Computed values

Within PBEsol, a sheet of BN is found to have a theoretical band gap of 4.7 eV.

Within PBE, B2 MgAg (Pm-3m) is found to have a formation energy of -0.3 eV/atom. In experiments on it, the formation enthalpy is -36.9 kJ/mol (273 K, tin solution calorimetry).

Within PBEsol, ordered Sn0.25Si0.75 (R3m) is found to have a density of 3.613 g/cm³, a mean distance to the nearest neighbour of 2.411 Å, a lattice constant a of 4.034 Å, a lattice constant c of 19.86 Å and a mean distance from the Sn site to its 4 nearest neighbours of 2.543 Å.

Within optB86b-vdW, rock-salt yttrium arsenide (Fm-3m) is found to have a volume of 24 Å³/atom. As measured, it has a volume of 24.21 Å³/atom (diffraction).

rutile molybdenum dioxide was studied in TPSS, where its density of states at the Fermi level equals 0.202 states/eV per atom, its spin polarisation near the Fermi level equals 98.55 % and its largest spin moment on one atom equals 1.855 μB.

Ca3HfTi2O9 (P-3m1) (at the lattice parameters of Sr3HfTi2O9) was studied in r2SCAN, where its electron effective mass equals 0.74 m_e.

HfCl4 (hafnium tetrachloride) (P2/c) (+2.25% [010]/[001] shear strain) was studied in PET-MAD-S 1.6+D3(BJ) (machine-learned potential), where its energy relative to the unstrained cell equals 0.509 meV/atom and its shear stress equals 0.262 GPa.

Within WC, AuBiSn2 (P-3m1) is found to have a density of states within about 0.2 eV of the Fermi level of 0.458 states/eV per atom and a mean Fermi velocity of 9.551 10⁵ m/s.

Within PET-MAD-S 1.6 (machine-learned potential), ZrMoGeSi3 (Amm2) is found to have a lowest optical phonon at the zone centre (negative if imaginary) of 125.5 cm⁻¹.

Sc2Y3AlN6 (P2/m) (at the lattice parameters of Sc2In3AlN6) was studied in PBE, where its mean distance to the nearest neighbour equals 2.228 Å and its mean distance from the Y site to its 6 nearest neighbours equals 2.334 Å.

CaIn2SbP (P63mc) was studied in PBE, where its formation energy equals -0.5 eV/atom.

PtCu5 (Pmmm) was studied in PBE, where its density equals 11.18 g/cm³, its mean distance to the nearest neighbour equals 2.560 Å, its lattice constant a equals 2.686 Å, its lattice constant b equals 3.600 Å, its lattice constant c equals 7.879 Å and its mean distance from the Cu site to its 12 nearest neighbours equals 2.613 Å.

Within GFN1-xTB (tight binding), ordered Ga0.4Al0.6P (I-4m2) (pressure: 6 GPa) is found to have a volume of 20 Å³/atom.

Within PET-OMat-S (machine-learned potential), α-cobalt (P63/mmc) ((0001) plane strained biaxially by +1.6%, remaining dimensions unchanged) is found to have an energy relative to the unstrained cell of 6.972 meV/atom and a mean in-plane stress, positive in tension of 6.359 GPa.

ordered InP0.75As0.25 (Amm2) was studied in MACE-MPA-0+D3(BJ) (machine-learned potential), where its formation energy equals -0.2 eV/atom.

ordered Zr0.25Ti0.75O2 (C222) (-1.2% (100) biaxial strain) was studied in PET-OMat-S (machine-learned potential), where its energy relative to the unstrained cell equals 2.218 meV/atom and its mean in-plane stress, positive in tension equals -2.398 GPa.

cubic SrZrO3 (Pm-3m) (at 5 GPa) was studied in RPBE, where its theoretical band gap equals 3.3 eV.

Within HSE06@PBE, ordered Sn0.5Ge0.5O2 (P21/c) (-0.8% (001) biaxial strain) is found to have a theoretical smallest direct gap of 2.758 eV.

IrPtO4 (Cmmm) (under uniaxial strain of -2% in the [100] direction) was studied in PBE, where its longest distance from O to its first shell of neighbours equals 2.045 Å and its mean transverse strain equals 0.363 %.

Within PBE0@PBE, ordered Ga0.75Al0.25N (P3m1) (+1.6% [0001] uniaxial strain, lateral dimensions fixed) is found to have a theoretical band gap of 4.1 eV. In experiments on Ga0.75Al0.25N (alloy, amorphous), the optical gap is 4.1 eV (film, from transmission cutoff near 300 nm, UV-visible transmission).

VTa2NbC4 (Pmm2) (under uniaxial strain of -0.75% in the [100] direction) was studied in PET-OMAD-S (machine-learned potential), where its volume equals 10 Å³/atom.

Nd2VCrO6 (P4/mmm) was studied in PBE, where its density of states within about 0.2 eV of the Fermi level equals 1.530 states/eV per atom, its spin polarisation near the Fermi level equals 81.06 % and its largest spin moment on one atom equals 3.161 μB.

Ga6SbBi5 (Pmm2) (+2.4% uniaxial strain along [100]) was studied in MACE-MPA-0 (machine-learned potential), where its volume equals 32 Å³/atom.

BaSr2Cr2O6 (I4/mmm) was studied in PBE+U, where its largest spin moment on one atom equals 2.900 μB.